{"compound": "orthorhombic ordered Ga₀.₇₅Al₀.₂₅As₀.₇₅Sb₀.₂₅", "space_group": "Pmm2", "method": "PET-OMAD-S (machine-learned potential)", "lowest optical phonon at the zone centre (negative if imaginary) [cm⁻¹]": 55.92}
{"compound": "NaFeO2", "space_group": "P41212", "method": "LDA", "largest spin moment on one atom [μB]": 3.323, "measured": "NaFeO2 (β, Pna21): ordered moment = 4.2 μB (for Fe, 290 K)"}
{"compound": "MoReS3Se", "space_group": "P3m1", "system": "-3% biaxial strain in the (0001) plane", "method": "PBE+D3(BJ)", "strain normal to the (0001) plane [%]": 2.166}
{"compound": "2H-WSe2", "space_group": "P63/mmc", "system": "-4.5% biaxial strain in the (0001) plane", "method": "HSE03", "calculated band gap [eV]": 1.1, "measured": "WSe2 (P63/mmc): band gap = 1.2 eV (n-type)"}
{"compound": "orthorhombic Ge₂CO₆", "space_group": "C222", "method": "r²SCAN", "remark": "doubtful", "hole mass (harmonic mean over directions) [m_e]": 3.378}
{"compound": "AgHF2", "space_group": "R-3m", "method": "GGA-PBEsol", "energy of formation [eV per atom]": -1.3}
{"compound": "cubic HfSiO₄", "space_group": "F-43m", "method": "GGA-PBE", "volume [Å³ per atom]": 23, "measured": "HfSiO4 (I41/amd): volume = 10.73 Å³/atom (diffraction)"}
{"compound": "rhombohedral ordered In₀.₈Al₀.₂P", "space_group": "R3m", "method": "GGA-PBEsol", "volume [Å³ per atom]": 25}
{"compound": "Pd4GeSi3", "space_group": "Pm", "method": "GGA-PBE", "energy of formation [eV per atom]": -0.5}
{"compound": "hexagonal WPdGe", "space_group": "P-62m", "method": "GGA-PBE", "volume [Å³ per atom]": 15}
{"compound": "cubic ordered Si₀.₃₇₅Ge₀.₆₂₅", "space_group": "P-43m", "system": "biaxially strained by +1% in the (001) plane", "method": "GFN1-xTB (tight binding)", "energy relative to the unstrained cell [meV/atom]": 1.659, "mean in-plane stress, positive in tension [GPa]": 1.097}
{"compound": "monoclinic ordered Cd₀.₂₅Zn₀.₇₅Te", "space_group": "Cm", "system": "biaxially strained by -0.75% in the (001) plane", "method": "PET-OMat-S (machine-learned potential)", "volume [Å³ per atom]": 31}
{"compound": "10H-ZnS", "system": "-0.5% [11-20] uniaxial strain", "method": "r²SCAN", "volume [Å³ per atom]": 20, "measured": "unstrained ZnS (10-layer polytype, P63mc): volume = 19.76 Å³/atom (diffraction)"}
{"compound": "PtSe₂", "system": "two-dimensional structure, uniaxially strained in-plane by +1%, normal to a shortest lattice vector", "method": "HSEsol", "electron affinity [eV]": 4.3}
{"compound": "monoclinic HfV₃O₈", "space_group": "C2/m", "method": "GGA-PBEsol", "density [g/cm³]": 6.082, "mean distance to the nearest neighbour [Å]": 1.929, "lattice constant a [Å]": 9.181, "lattice constant b [Å]": 5.900, "lattice constant c [Å]": 4.631, "β of the conventional cell [°]": 90.68}
{"compound": "rutile PtO₂", "space_group": "P4₂/mnm", "method": "LDA", "remark": "doubtful: it includes the strain energy of another functional's geometry", "energy of formation [eV per atom]": -0.8, "measured": "PtO2 (phase not stated): formation enthalpy = -134 kJ/mol, or -0.464 eV/atom (298 K)"}